{"compound": "BAlSb2", "space_group": "P-4m2", "system": "+2.4% uniaxial strain along [110]", "method": "MACE-MPA-0 (machine-learned potential)", "volume [Å³/atom]": 23.9}
{"compound": "rock-salt lithium hydride", "system": "+2% biaxial strain in the (001) plane", "observed": "unstrained LiH (Fm-3m): volume 8.16 Å³/atom (diffraction)", "method": "MACE-MPA-0 (machine-learned potential)", "volume [Å³/atom]": 8.2}
{"compound": "AuCu5I6", "space_group": "P3m1", "system": "+2% biaxial strain in the (11-20) plane", "method": "DFT-PBEsol", "volume [Å³/atom]": 28.1}
{"compound": "Mg2CdZnSe4", "space_group": "Pm, No. 6", "system": "+2% uniaxial strain along [100]", "method": "PET-MAD-S 1.6 (machine-learned potential)", "volume [Å³/atom]": 26.2}
{"compound": "La2YLuO6", "space_group": "P3m1, No. 156", "system": "+0.5% uniaxial strain along [11-20]", "method": "DFT-PBE", "volume [Å³/atom]": 14.9}
{"compound": "SrCaTiSnO6", "space_group": "Pmmm, No. 47", "method": "rigid-ion Morse (force field)", "volume [Å³/atom]": 12.5}
{"compound": "ordered In0.75Ga0.25N", "space_group": "P-43m, No. 215", "system": "+1.5% biaxial strain in the (001) plane", "method": "GFN1-xTB (tight binding)", "volume [Å³/atom]": 16.3}
{"compound": "h-BN", "space_group": "P63/mmc", "observed": "volume 9.04 Å³/atom (diffraction)", "method": "rev-vdW-DF2", "volume [Å³/atom]": 9.0}
{"compound": "ordered Ga0.5Al0.5P", "space_group": "R3m, No. 160", "method": "GFN1-xTB (tight binding)", "volume [Å³/atom]": 21.9}
{"compound": "AuGaSeTe", "space_group": "R3m, No. 160", "system": "+0.5% biaxial strain in the (0001) plane", "method": "DFT-PBEsol", "volume [Å³/atom]": 27.3}
{"compound": "diamond (carbon)", "system": "-1% biaxial strain in the (111) plane", "observed": "unstrained C (Fd-3m): volume 5.67 Å³/atom (diffraction)", "method": "PET-OMat-S (machine-learned potential)", "volume [Å³/atom]": 5.6}
{"compound": "LaNiSnH2", "space_group": "P6_3/mmc, No. 194", "system": "+1.5% uniaxial strain along [0001]", "method": "DFT-PBE", "volume [Å³/atom]": 15.1}
{"compound": "LaYAl2O6", "space_group": "I-42m", "system": "+2% biaxial strain in the (100) plane", "method": "PET-OMAD-S (machine-learned potential)", "volume [Å³/atom]": 10.8}
{"compound": "Cd4ZnTe5", "space_group": "Cm", "method": "MACE-MPA-0 (machine-learned potential)", "volume [Å³/atom]": 35.2}
{"compound": "TiTaNbN3", "space_group": "Pmm2, No. 25", "system": "-1% uniaxial strain along [001]", "method": "DFT-PBEsol", "volume [Å³/atom]": 10.2}
{"compound": "TiV2NbO8", "space_group": "Pm", "method": "DFT-PBE", "volume [Å³/atom]": 17.3}